At the PET-MAD-S 1.6+D3(BJ) (machine-learned potential) level, monoclinic ordered In0.5Ga0.5P0.5Sb0.25As0.25 [Pm] shows an isotropic shear modulus μ (Hill approximation) of 32.93 GPa, an E_VRH of 84.07 GPa, a Γ-point frequency of the computational cell's topmost phonon branch of 353.9 cm-1, an alloy formation enthalpy from the Pmc21 parent compounds InGaPSb and InGaPAs of 11.06 meV/atom, a Poisson's ratio from the Hill-averaged bulk and shear moduli of 0.277 and an empirically estimated Vickers hardness of 4.972 GPa.
At the PET-OMat-S+D3(BJ) (machine-learned potential) level, InScGa2Al2N6 [Cm] shows an isotropic shear modulus μ (Hill approximation) of 80.56 GPa, an E_VRH of 207.8 GPa, a Γ-point frequency of the computational cell's topmost phonon branch of 712.0 cm-1, an alloy formation enthalpy from the Cm parent compounds InGa3Al2N6 and InSc3Al2N6 of 12.21 meV/atom, a Poisson's ratio from the Hill-averaged bulk and shear moduli of 0.290 and a longitudinal wave velocity of the polycrystalline aggregate of 7.403 km/s.
According to SevenNet-l3i5 (machine-learned potential), tetragonal LaYRh6B2 [P4/mmm] has an isotropic shear modulus μ (Hill approximation) of 37.91 GPa, an E_VRH of 106.0 GPa, an elastic stiffness c11 of 251.4 GPa, an elastic stiffness c12 of 131.7 GPa, an elastic stiffness c13 of 135.2 GPa and an elastic stiffness c33 of 254.1 GPa.
In the lab, Ge3N4 (γ, spinel, Fd-3m) shows a shear modulus of 141 GPa (nanoindentation). According to r2SCAN, Ge3N4 [I-43d] has an isotropic shear modulus μ (Hill approximation) of 112.0 GPa, an E_VRH of 284.5 GPa, an elastic stiffness c11 of 291.4 GPa, an elastic stiffness c12 of 163.9 GPa, an elastic stiffness c44 of 163.2 GPa and a Poisson's ratio from the Hill-averaged bulk and shear moduli of 0.270.
At the MACE-MPA-0 (machine-learned potential) level, rhombohedral ordered In0.5AlGa0.5O3 [R3] shows an isotropic shear modulus μ (Hill approximation) of 94.74 GPa, an E_VRH of 244.7 GPa, an elastic stiffness c11 of 355.3 GPa, an elastic stiffness c12 of 155.9 GPa, an elastic stiffness c13 of 108.5 GPa and an elastic stiffness c33 of 312.8 GPa.
At the SevenNet-l3i5 (machine-learned potential) level, monoclinic Mo6C5 [C2/m] shows an isotropic shear modulus μ (Hill approximation) of 69.59 GPa, an E_VRH of 191.1 GPa, a Poisson's ratio from the Hill-averaged bulk and shear moduli of 0.373, a longitudinal wave velocity of the polycrystalline aggregate of 6.353 km/s, a vt (polycrystal) of 2.860 km/s and a θD from the mean sound velocity of 428.2 K.
At the SevenNet-0 (machine-learned potential) level, Na8IrPtO8 [P4/m] shows an isotropic shear modulus μ (Hill approximation) of 11.24 GPa, an E_VRH of 29.76 GPa, a Γ-point frequency of the computational cell's topmost phonon branch of 655.2 cm-1 and an alloy formation enthalpy from the I4/m parent compounds Na4IrO4 and Na4PtO4 of -3.406 meV/atom.
According to PBEsol, cubic VFeBi [F-43m] has an isotropic shear modulus μ (Hill approximation) of 28.91 GPa, an E_VRH of 81.70 GPa, an elastic stiffness c11 of 266.3 GPa, an elastic stiffness c12 of 101.3 GPa, an elastic stiffness c44 of 11.70 GPa and a Poisson's ratio from the Hill-averaged bulk and shear moduli of 0.413.
According to PET-MAD-S 1.6 (machine-learned potential), orthorhombic ordered In0.5Al0.5As0.75Sb0.25 [Pmm2] has an isotropic shear modulus μ (Hill approximation) of 29.04 GPa, an E_VRH of 74.66 GPa, a Γ-point frequency of the computational cell's topmost phonon branch of 338.9 cm-1, a Poisson's ratio from the Hill-averaged bulk and shear moduli of 0.285, an empirically estimated Vickers hardness of 4.385 GPa and a longitudinal wave velocity of the polycrystalline aggregate of 4.473 km/s.
Measurements on Ge (Fd-3m) find a shear modulus of 56.6 GPa (diamond, isotropic polycrystal average), a Young's modulus of 138 GPa, a C11 of 129.2 GPa (single crystal, 293 K, ultrasonic), a C12 of 48.26 GPa, a C44 of 68.16 GPa and a Poisson's ratio of 0.278 (close to -s12/s11, cube-axis value). According to r2SCAN, diamond-cubic germanium [Fd-3m] has an isotropic shear modulus μ (Hill approximation) of 54.68 GPa, an E_VRH of 130.6 GPa, an elastic stiffness c11 of 125.7 GPa, an elastic stiffness c12 of 43.96 GPa, an elastic stiffness c44 of 66.46 GPa and a Poisson's ratio from the Hill-averaged bulk and shear moduli of 0.194.
At the PET-OMat-S (machine-learned potential) level, orthorhombic Cd5ZnP2BiAs [Amm2] shows an isotropic shear modulus μ (Hill approximation) of 13.64 GPa, an E_VRH of 35.98 GPa, a Γ-point frequency of the computational cell's topmost phonon branch of 378.1 cm-1, a Poisson's ratio from the Hill-averaged bulk and shear moduli of 0.319, a longitudinal wave velocity of the polycrystalline aggregate of 2.908 km/s and a vt (polycrystal) of 1.500 km/s.
At the MACE-MPA-0 (machine-learned potential) level, Hg2SSe [Pmn21] shows an isotropic shear modulus μ (Hill approximation) of 13.11 GPa, an E_VRH of 35.69 GPa, a Poisson's ratio from the Hill-averaged bulk and shear moduli of 0.361, a longitudinal wave velocity of the polycrystalline aggregate of 2.871 km/s, a vt (polycrystal) of 1.338 km/s and a θD from the mean sound velocity of 145.9 K.
At the PBE level, orthorhombic ordered Sn0.25Ge0.5Si0.25O2 [Pmmm] shows an isotropic shear modulus μ (Hill approximation) of 118.8 GPa, an E_VRH of 299.8 GPa, a Poisson's ratio from the Hill-averaged bulk and shear moduli of 0.261, a longitudinal wave velocity of the polycrystalline aggregate of 7.972 km/s, a vt (polycrystal) of 4.532 km/s and a θD from the mean sound velocity of 695.2 K.
According to MACE-MPA-0 (machine-learned potential), monoclinic PdCdHgAl [Pm] has an isotropic shear modulus μ (Hill approximation) of 16.14 GPa, an E_VRH of 43.96 GPa, a Γ-point frequency of the computational cell's topmost phonon branch of 276.9 cm-1, an alloy formation enthalpy from the Pm parent compounds PdCd2Al and PdHg2Al of -3.543 meV/atom, a Poisson's ratio from the Hill-averaged bulk and shear moduli of 0.362 and a longitudinal wave velocity of the polycrystalline aggregate of 2.814 km/s.
According to PET-OMat-S+D3(BJ) (machine-learned potential), tetragonal ordered Sn0.75Ge0.25S2 [I-42m] has an isotropic shear modulus μ (Hill approximation) of 15.67 GPa, an E_VRH of 40.25 GPa, a Γ-point frequency of the computational cell's topmost phonon branch of 405.7 cm-1, an alloy formation enthalpy from the P42/nmc parent compounds GeS2 and SnS2 of 4.480 meV/atom and a Poisson's ratio from the Hill-averaged bulk and shear moduli of 0.285.
At the PBEsol level, monoclinic ordered Sn0.25Ge0.75O2 [C2] shows an isotropic shear modulus μ (Hill approximation) of 17.09 GPa and an E_VRH of 36.19 GPa.
At the MACE-MPA-0 (machine-learned potential) level, Co3Pd [Imm2] shows an isotropic shear modulus μ (Hill approximation) of 85.42 GPa, an E_VRH of 222.2 GPa, a Poisson's ratio from the Hill-averaged bulk and shear moduli of 0.301, a longitudinal wave velocity of the polycrystalline aggregate of 5.575 km/s, a vt (polycrystal) of 2.975 km/s and a θD from the mean sound velocity of 430.0 K.
At the revPBE level, CuAu-ordered Ga2AsP [P-4m2] shows an isotropic shear modulus μ (Hill approximation) of 43.50 GPa, an E_VRH of 107.2 GPa, a Poisson's ratio from the Hill-averaged bulk and shear moduli of 0.232, a longitudinal wave velocity of the polycrystalline aggregate of 5.307 km/s, a vt (polycrystal) of 3.135 km/s and a θD from the mean sound velocity of 363.6 K.
According to PET-MAD-S 1.6 (machine-learned potential), hexagonal Ca3Ag3As2P [P-6] has an isotropic shear modulus μ (Hill approximation) of 40.52 GPa, an E_VRH of 100.8 GPa, a Γ-point frequency of the computational cell's topmost phonon branch of 243.3 cm-1, an alloy formation enthalpy from the P-62m parent compounds CaAgP and CaAgAs of 0.225 meV/atom, a Poisson's ratio from the Hill-averaged bulk and shear moduli of 0.244 and a longitudinal wave velocity of the polycrystalline aggregate of 4.653 km/s.
According to PET-MAD-S 1.6+D3(BJ) (machine-learned potential), cubic ordered Rb2Se0.25S0.75 [Pm-3m] has an isotropic shear modulus μ (Hill approximation) of 7.43 GPa, an E_VRH of 19.60 GPa, a Γ-point frequency of the computational cell's topmost phonon branch of 180.5 cm-1, an alloy formation enthalpy from the Fm-3m parent compounds Rb2Se and Rb2S of 2.199 meV/atom, a Poisson's ratio from the Hill-averaged bulk and shear moduli of 0.319 and a longitudinal wave velocity of the polycrystalline aggregate of 3.026 km/s.
At the PET-OMat-S (machine-learned potential) level, rhombohedral ordered LiTa0.5Nb0.5O3 [R3] shows an isotropic shear modulus μ (Hill approximation) of 67.68 GPa, an E_VRH of 169.7 GPa, an alloy formation enthalpy from the R3c parent compounds LiNbO3 and LiTaO3 of 2.658 meV/atom, a Poisson's ratio from the Hill-averaged bulk and shear moduli of 0.254, a longitudinal wave velocity of the polycrystalline aggregate of 5.933 km/s and a vt (polycrystal) of 3.408 km/s.
At the SevenNet-0 (machine-learned potential) level, rhombohedral La2InScO6 [R3] shows an isotropic shear modulus μ (Hill approximation) of 52.58 GPa, an E_VRH of 136.6 GPa, an elastic stiffness c11 of 231.8 GPa, an elastic stiffness c12 of 121.1 GPa, an elastic stiffness c13 of 69.91 GPa and an elastic stiffness c33 of 120.6 GPa.
As measured, SrTiO3 (Pm-3m) has a Young's modulus of 285 GPa. As measured, SrTiO3 (perovskite, Pm-3m) has a shear modulus of 117 GPa (isotropic aggregate value). At the PBEsol level, tetragonal SrTiO3 [I4/mcm] shows an isotropic shear modulus μ (Hill approximation) of 98.78 GPa, an E_VRH of 251.0 GPa, an elastic stiffness c11 of 319.9 GPa, an elastic stiffness c12 of 92.76 GPa, an elastic stiffness c13 of 119.1 GPa and an elastic stiffness c33 of 344.1 GPa.
According to MACE-MPA-0+D3(BJ) (machine-learned potential), Al4AsP3O16 [I-4] has an isotropic shear modulus μ (Hill approximation) of 20.40 GPa, an E_VRH of 45.24 GPa, an elastic stiffness c11 of 38.12 GPa, an elastic stiffness c12 of -1.36 GPa, an elastic stiffness c13 of 13.69 GPa and an elastic stiffness c33 of 57.30 GPa.
At the PET-OMat-S+D3(BJ) (machine-learned potential) level, rhombohedral ordered AlP0.75As0.25 [R3m] shows an isotropic shear modulus μ (Hill approximation) of 44.77 GPa, an E_VRH of 114.0 GPa, an elastic stiffness c11 of 152.5 GPa, an elastic stiffness c12 of 54.16 GPa, an elastic stiffness c13 of 44.70 GPa and an elastic stiffness c33 of 163.4 GPa.
At the SevenNet-l3i5 (machine-learned potential) level, orthorhombic ordered Hf0.5Ti0.5Si2 [Amm2] shows an isotropic shear modulus μ (Hill approximation) of 75.64 GPa and an E_VRH of 194.0 GPa.
At the PET-MAD-S 1.6+D3(BJ) (machine-learned potential) level, monoclinic In3Ga3Se4Te2 [Cm] shows an isotropic shear modulus μ (Hill approximation) of 16.28 GPa, an E_VRH of 40.92 GPa and a Poisson's ratio from the Hill-averaged bulk and shear moduli of 0.257.
At the EAM (force field) level, trigonal NiAgCu2 [P-3m1] shows an isotropic shear modulus μ (Hill approximation) of 29.90 GPa, an E_VRH of 82.60 GPa, an elastic stiffness c11 of 147.6 GPa, an elastic stiffness c12 of 101.0 GPa, an elastic stiffness c13 of 83.43 GPa and an elastic stiffness c33 of 220.3 GPa.
At the PET-OMat-S (machine-learned potential) level, Al2PN [P-4m2] shows an isotropic shear modulus μ (Hill approximation) of 68.97 GPa, an E_VRH of 173.7 GPa, an alloy formation enthalpy from the F-43m parent compounds AlN and AlP of 273.6 meV/atom, a Poisson's ratio from the Hill-averaged bulk and shear moduli of 0.259, a longitudinal wave velocity of the polycrystalline aggregate of 8.812 km/s and a vt (polycrystal) of 5.027 km/s.
According to MACE-MPA-0 (machine-learned potential), rhombohedral Ti5Nb2C3N4 [R3m] has an isotropic shear modulus μ (Hill approximation) of 167.3 GPa, an E_VRH of 420.9 GPa, an elastic stiffness c11 of 507.5 GPa, an elastic stiffness c12 of 169.1 GPa, an elastic stiffness c13 of 198.2 GPa and an elastic stiffness c33 of 460.6 GPa.
At the MACE-MPA-0+D3(BJ) (machine-learned potential) level, monoclinic Mg2Cd4SeTe5 [Cm] shows an isotropic shear modulus μ (Hill approximation) of 11.22 GPa, an E_VRH of 30.71 GPa, a Γ-point frequency of the computational cell's topmost phonon branch of 275.2 cm-1 and an alloy formation enthalpy from the Cm parent compounds Cd6SeTe5 and Mg6SeTe5 of 7.396 meV/atom.
According to PET-OMAD-S (machine-learned potential), monoclinic ordered Hf1.5Ti0.5NbN3 [C2/m] has an isotropic shear modulus μ (Hill approximation) of 147.2 GPa, an E_VRH of 370.8 GPa, a Poisson's ratio from the Hill-averaged bulk and shear moduli of 0.260, a longitudinal wave velocity of the polycrystalline aggregate of 6.431 km/s, a vt (polycrystal) of 3.664 km/s and a θD from the mean sound velocity of 549.0 K.